Crystal  Space group  Case  Theory  Result  measured
CdMg3O6Zn2  P3m1  -  PBEsol  formation energy from the elements -1.95 eV per atom  -
zinc-blende silicon carbide(110) surface  -  H-terminated 7.7 Å slab  PBE  ionisation energy 5.05 eV  -
As2GaLiNa2(110) surface  Cmce  thickness t = 4.6 Å  MACE-MPA-0+D3(BJ) (machine-learned potential)  surface energy σ 0.77 J/m^2  -
HfN8Zr7  C2/m  niobium substituting for zirconium (NbZr) (site 2 of 4), substituted fraction x = 1/14  r2SCAN  substitutional energy 1.53 eV  -
silica  -  film with its surfaces parallel to the (0001) planes, ≈7-Å-thick layer  LAK  CBM depth below vacuum 4.66 eV  -
Mg4TeSe3  R3m  (11-20) surface, 6.5 Å film  PBEsol  ionisation energy 5.55 eV  -
HfN8Ti2WZr4  I4/mmm  -  PBEsol  D(E) averaged from about 0.4 eV below to about 0.4 eV above EF 0.403 states/eV per atom  -
titanium dioxide(B)  -  -  SevenNet-l3i5 (machine-learned potential)  atomic volume 12.2 Å^3/atom  TiO2 (P42/mnm): volume 10.41 Å³/atom (diffraction)
magnesium oxide(110) surface  Fm-3m  thickness t = 10.5 Å  PBE+D3  ionisation energy 4.66 eV  MgO (Fm-3m): ionisation energy 6.7 eV (MIES)
Al3Cu  Pm-3m  -  EAM (force field)  shear modulus (VRH average) 75.33 GPa; isotropic Young's modulus in the Voigt–Reuss–Hill (VRH) scheme 198.9 GPa; ΔE_mix vs. Fm-3m Al and Fm-3m Cu -120.1 meV per atom; Voigt-Reuss-Hill Poisson ratio ν_VRH 0.320; longitudinal sound velocity vl (polycrystalline) 8.071 km s⁻¹; isotropic aggregate VS 4.150 km s⁻¹  -
SSeZn2(11-20) surface  P3m1  thickness t = 3.9 Å  PBEsol  CBM depth below vacuum 3.20 eV  -
Ti2GaAl  Pmmm  (110) surface, 6.9 Å film  PBE  mean nearest-neighbour distance 2.763 Å; film thickness measured between the outermost atomic centers 4.832 Å; smallest interatomic separation 2.732 Å  -